Simulation summary

InTl5I6, two-dimensional (2D) nanosheet by GGA-PBE => formation energy per atom -0.70 eV atom⁻¹
CuAl [R-3m], (11-20) surface, 6.9 Å film by r²SCAN => E_surf 1.25 J m-2
SnGe [Pmma] by r²SCAN => lattice parameter a 4.315 angstrom, unit-cell parameter b 4.339 angstrom, lattice constant c 6.168 angstrom
orthorhombic NiGe(100), slab thickness = 5.3 Å by DFT-LDA => E_surf 2.14 J m-2
quartz (SiO2) [P3221, no. 154], (0001) facet, slab thickness = 5.4 Å by PBE+D3(BJ) => calculated Eg (direct) 3.652 eV; vs lab value: bulk SiO2 (P42/mnm): optical gap = 8.75 eV (single crystal, 290 K, optical absorption threshold)
GaInSc3Zr [P3m1, no. 156] by MACE-MPA-0 (machine-learned potential) => formation energy per atom -0.39 eV atom⁻¹
fcc Cu by r²SCAN => Poisson's ratio (Hill) 0.343, longitudinal wave speed cL in a polycrystal 5.095 km/s, polycrystalline transverse sound velocity 2.492 km/s, Debye temperature from elastic constants 369.8 K; vs lab value: Poisson's ratio = 0.35 (fcc), longitudinal speed of sound = 4759 m/s (annealed), transverse speed of sound = 2260 m/s (mean value), Debye temperature = 343 K (calorimetric, low temperature)
hcp Au(0001) [P63/mmc, no. 194], slab thickness = 4.8 Å by GGA-PBEsol => work function 5.54 eV; vs lab value: Au (Fm-3m): work function = 5.1 eV (approximate value)
2H-TaS2, two-dimensional (2D) nanosheet, layer number N = 1 by optB86b-vdW => electronic density of states near the Fermi level (within about 0.2 eV) 0.754 states/eV per atom
ferroelectric TaLiO3 [R3c, no. 161] by CHGNet 0.3.0 (machine-learned potential) => atomic volume 10.9 Å³ per atom; vs lab value: volume = 10.57 Å³/atom (293 K, diffraction)
In [Fm-3m], (001) surface, 11.7 Å film by GGA-PBEsol (remark: doubtful) => electronic density of states near the Fermi level (within about 0.2 eV) 0.439 states/eV per atom
PdZnAl4 [R-3m], In substituting for Zn, 1 in 4 by GGA-PBEsol => electronic density of states near the Fermi level (within about 0.4 eV) 0.307 states/eV per atom